* Nb2LiKO6 (1 1 0) surface [P4mm, No. 99]: r2SCAN+rVV10 E_vac − E_VBM (semilocal DFT) 5.53 eV, EA (semi-local DFT) 3.26 eV
* PbPtF6 [R-3], (11-20) surface: r2SCAN+rVV10 E_vac − E_VBM (semilocal DFT) 8.59 eV, EA (semi-local DFT) 6.04 eV
* Ga4Zn3Tl2S12 (0 0 1) surface [I-4, No. 82]: r2SCAN+rVV10 E_vac − E_VBM (semilocal DFT) 5.46 eV, EA (semi-local DFT) 3.76 eV
* KAsO2 (0 1 0) surface [Pbcm, No. 57]: r2SCAN+rVV10 E_vac − E_VBM (semilocal DFT) 6.24 eV, EA (semi-local DFT) 2.13 eV
* YOCl [R-3m], (11-20) surface: r2SCAN+rVV10 E_vac − E_VBM (semilocal DFT) 6.71 eV, EA (semi-local DFT) 1.97 eV
* ThO4Te (1 0 0) surface [P2_1/c, No. 14]: r2SCAN+rVV10 E_vac − E_VBM (semilocal DFT) 5.90 eV, EA (semi-local DFT) 1.61 eV
* PbBi2O6 [P-31m], (11-22) surface: r2SCAN+rVV10 E_vac − E_VBM (semilocal DFT) 6.25 eV, EA (semi-local DFT) 5.54 eV
* Hf2PdS6 (0001) surface [P-3m1, No. 164], against: water: r2SCAN+rVV10 E_vac − E_VBM (semilocal DFT) 6.13 eV, EA (semi-local DFT) 5.23 eV
* SnGeS4 (0 0 1) surface [C2/m, No. 12]: r2SCAN+rVV10 E_vac − E_VBM (semilocal DFT) 6.65 eV, EA (semi-local DFT) 5.31 eV
* Si2O3Cl2 (0 0 1) surface [C2, No. 5]: r2SCAN+rVV10 E_vac − E_VBM (semilocal DFT) 8.50 eV, EA (semi-local DFT) 2.10 eV
* PbSiF8 (1 0 0) surface [C2/m, No. 12]: r2SCAN+rVV10 E_vac − E_VBM (semilocal DFT) 10.66 eV, EA (semi-local DFT) 7.24 eV
* Al2CdTe4 (1 0 3) surface [I-42m, No. 121]: r2SCAN meta-GGA E_vac − E_VBM (semilocal DFT) 5.80 eV, EA (semi-local DFT) 3.97 eV
* KLi2Bi [Fm-3m], (100) surface: r2SCAN+rVV10 E_vac − E_VBM (semilocal DFT) 2.28 eV, EA (semi-local DFT) 0.58 eV
* TlCuHfSe3 [Cmcm], (010) surface: r2SCAN+rVV10 E_vac − E_VBM (semilocal DFT) 3.98 eV, EA (semi-local DFT) 3.28 eV
* MgGe14MoO32 (1 1 0) surface [Cmmm, No. 65]: r2SCAN+rVV10 E_vac − E_VBM (semilocal DFT) 8.38 eV, EA (semi-local DFT) 6.42 eV
* TlBO3 (10-14) surface [R-3c, No. 167]: r2SCAN+rVV10 E_vac − E_VBM (semilocal DFT) 7.19 eV, EA (semi-local DFT) 5.94 eV
* K4In2O3 [C2/m], (110) surface: r2SCAN+rVV10 E_vac − E_VBM (semilocal DFT) 1.94 eV, EA (semi-local DFT) 1.07 eV
* Zn2GeSe4 (1 0 0) surface [I-4, No. 82]: r2SCAN+rVV10 E_vac − E_VBM (semilocal DFT) 6.75 eV, EA (semi-local DFT) 5.25 eV
* CuAu-ordered AlCuS2 (1 0 0) surface, against: water: r2SCAN+rVV10 E_vac − E_VBM (semilocal DFT) 5.44 eV, EA (semi-local DFT) 3.39 eV
* monoclinic GaTe (2 0 -1) surface [C2/m, No. 12]: r2SCAN+rVV10 E_vac − E_VBM (semilocal DFT) 4.74 eV, EA (semi-local DFT) 3.58 eV [observed: GaTe (C2/m): ionisation energy = 4.95 eV]
* Ge2SeS (1 0 0) surface [P2_1/m, No. 11]: r2SCAN+rVV10 E_vac − E_VBM (semilocal DFT) 4.92 eV, EA (semi-local DFT) 3.78 eV [observed: Ge2SeS (alloy, Pnma): ionisation energy = 5.6 eV (XPS)]
* ZnGeP2S6 (0001) surface [P-31c, No. 163]: r2SCAN meta-GGA E_vac − E_VBM (semilocal DFT) 5.81 eV, EA (semi-local DFT) 3.76 eV
* Sc5Sn4O8F7 [C2/m], (100) surface: r2SCAN+rVV10 E_vac − E_VBM (semilocal DFT) 5.06 eV, EA (semi-local DFT) 2.81 eV
* WMoO6 [P-1], (001) surface: r2SCAN+rVV10 E_vac − E_VBM (semilocal DFT) 8.27 eV, EA (semi-local DFT) 6.04 eV